According to PBE, 4H-SiC in P6₃mc, No. 186 ((0001) in-plane biaxial strain of -2.4%) has a lowest optical phonon at the zone centre (negative if imaginary) of 190.1 cm⁻¹ and a mean electronic relative permittivity of 7.048. Experimentally, unstrained SiC (4-layer polytype, P63mc) has an electronic permittivity of 6.56 (in the basal plane, long-wavelength limit of Cauchy fit to measured indices).